DFT results

CoVSi (space group F-43m) by PBEsol -> lowest optical-branch frequency at the BZ center (negative for an imaginary mode) 308.3 cm^-1
wurtzite BP, -3% uniaxial deformation along [11-20] by r2SCAN -> calculated smallest direct gap 2.482 eV [experiment: BP (F-43m): smallest direct gap 4.25 eV (film, photo- and electroreflectance)]
rhombohedral Sb2Se3 (space group R-3m) by TASK -> calculated band-gap energy 0.3 eV [experiment: Sb2Se3 (orthorhombic, Pnma): band gap 1.2 eV (0 K, approximate)]
NbTaC2 (space group P-6m2) by MACE-MPA-0 (machine-learned potential) -> atomic volume 13 Å^3/atom
GaIn2P2As (space group P-3m1) by PET-MAD-S 1.6 (machine-learned potential) -> atomic volume 20 Å^3/atom
galena (PbS) (space group Fm-3m) by PBEsol -> ρ 7.736 g/cm^3, average nearest-neighbor distance 2.950 Å, length of lattice vector a 5.901 Å, mean distance d_avg of the 6 nearest atoms from the Pb site 2.950 Å [experiment: density 7.58 g/cm³ (galena, specific gravity), a = 5.92 Å (galena)]
Re3Te2Se2Br, sheet, +1.5% biaxial strain in its plane by HSE06@PBE -> ionization potential 6.4 eV
Hf3ZrO8 (space group Pmm2), -1.6% biaxial strain in the (100) plane by PBEsol -> maximum first-shell bond length around oxygen 2.090 Å, (100) out-of-plane strain 1.293 %
hexagonal MoP by PBEsol -> heat of formation -0.8 eV/atom
Sn3Ge3Si4 (space group Imm2) by MACE-MPA-0 (machine-learned potential) -> atomic volume 25 Å^3/atom
In2GaAsSb2 (space group P3m1) by PET-OMat-S+D3(BJ) (machine-learned potential) -> atomic volume 31 Å^3/atom
Au3KO2 (space group P-3m1) by PBE -> m_e* 1.20 m0
Sn4PbSe5 (space group I4/mmm) by r2SCAN+rVV10 (remark: doubtful: it includes the strain energy of another functional's geometry) -> heat of formation -0.5 eV/atom
K4ZnCSe (space group R3m), -3% biaxial strain in the (0001) plane, other dimensions held by LDA -> energy relative to the unstrained structure 8.707 meV per atom, mean in-plane stress σ_∥ (positive = tensile) -1.792 GPa
AlYO3 (space group R32) by PBE -> ρ 4.674 g/cm^3, average nearest-neighbor distance 2.025 Å, length of lattice vector a 5.379 Å, c lattice constant 13.94 Å, mean distance d_avg of the 6 nearest atoms from the Y site 2.278 Å [experiment: AlYO3 (perovskite, Pnma): density 5.37 g/cm³ (single crystal)]
ZnSO4 (space group F-43m), under 1.5 GPa pressure by PET-OMat-S (machine-learned potential) (remark: without LO-TO splitting) -> ω_max(Γ) 1133 cm^-1
β-brass (ZnCu) (space group Pm-3m) by r2SCAN -> near-Fermi-level density of states (DOS, window half-width ≈ 0.2 eV) 0.236 states/eV per atom, average Fermi velocity 14.06 10⁵ m/s, shear modulus (VRH average) 38.69 GPa, Young's modulus (Voigt–Reuss–Hill average) 105.7 GPa, elastic stiffness coefficient c11 141.8 GPa, elastic stiffness coefficient c12 127.0 GPa [experiment: shear modulus 36.9 GPa (298 K, Hill average of single-crystal elastic constants, ultrasonic), C11 129.1 GPa (bcc, single crystal, ordered), C12 109.1 GPa (beta-brass, single crystal, 298 K, ultrasonic pulsing); ZnCu (bcc): Young's modulus 98.067 GPa (polycrystal)]
Ca4HfN4 (space group P-1), -2% biaxial strain in the (100) plane by PBE0@PBE -> calculated band-gap energy 3.0 eV
V2W3N5 (space group P-6m2), -1.2% uniaxial strain along [0001] by PBE -> atomic volume 10 Å^3/atom
MoGeSi (space group I4mm) by r2SCAN -> atomic volume 14 Å^3/atom
In (space group R-3m) by PBEsol -> atomic volume 26 Å^3/atom [experiment: In (I4/mmm): volume 26.14 Å³/atom (diffraction)]
Pb2BrI3 (space group P3m1) by PBE+D3(BJ) -> K_0 14 GPa
WSeTe (space group P6_3mc) by r2SCAN+rVV10 -> elastic stiffness coefficient c33 49.26 GPa, elastic stiffness coefficient c44 18.24 GPa, ν_VRH 0.194
A15 Ta3Si (space group Pm-3n) by r2SCAN -> heat of formation -0.3 eV/atom [experiment: Ta3Si (P42/n): formation enthalpy -36.9 kcal/mol (298 K)]
MoHfC (space group P3m1) by PET-OMat-S (machine-learned potential) -> heat of formation -0.5 eV/atom
W2N (space group P4_2/mnm), in the Ti2N lattice by PBEsol -> average nearest-neighbor distance 1.979 Å, mean distance d_avg of the 3 nearest atoms from the W site 2.069 Å
wurtzite ZnS, under biaxial strain of +0.75% in the (10-10) plane by PBEsol -> calculated band-gap energy 2.1 eV [experiment: unstrained ZnS (2H, P63mc): band gap 3.91 eV (2 K, gap at Gamma)]
SnPbZn2 (space group Pm) by PBE -> length of lattice vector a 4.155 Å, unit-cell parameter b 4.167 Å, c lattice constant 5.659 Å, ρ 8.261 g/cm^3, average nearest-neighbor distance 2.790 Å, β angle of the conventional unit cell 110.5 degrees
wurtzite AlN, uniaxial ε_[11-20] = +3%, ε_⊥ = 0 by GW (G0W0@PBE) -> calculated band-gap energy 5.4 eV [experiment: unstrained AlN (wurtzite, P63mc): band gap 6.2 eV (300 K, direct)]
Sn2Zn2Au (space group Ccc2), +0.75% uniaxial deformation along [010] by PBE -> atomic volume 22 Å^3/atom
Sn2Zn2Se3Te (space group Pmmm) by PET-OMat-S (machine-learned potential) -> atomic volume 25 Å^3/atom
NbV2TiO8 (space group Cmmm), biaxially strained by +2.4% in the (100) plane, cell otherwise fixed by HSE06 -> magnetic moment 0.2 μB/atom